La5B2N6 (C2/m): calculated and measured properties

### Volume
| source | value | notes |
|---|---|---|
| r²SCAN+rVV10 | 15.44 Å³/atom | calculated |
| DFT (PBE) | 15.65 Å³/atom | calculated |
| r2SCAN meta-GGA | 15.58 Å³/atom | calculated |
| experiment | 15.60 Å³/atom | diffraction |